Computed values

With r2SCAN+rVV10, we obtain for triclinic C6H7NS in #2 a cell volume per atom of 9.8 Å3/atom. In the lab, it shows a volume of 10.56 Å³/atom (293 K, diffraction). Calculations on monoclinic RbCa2NpBr8 in #10 with r2SCAN+U yield a cell volume per atom of 36.6 Å3/atom.